DFT results

B2 cobalt aluminide; RPBE; bulk modulus: 169 GPa; vs experiment: bulk modulus = 162 GPa
Sc3AlO6 in R3; MACE-MPA-0 (machine-learned potential); bulk modulus: 178 GPa
Mo4SSe4Te3 in P3m1; r2SCAN+rVV10; bulk modulus: 46 GPa
Mn2RuCoGe2 in P-6m2; PET-OMat-S (machine-learned potential); bulk modulus: 142 GPa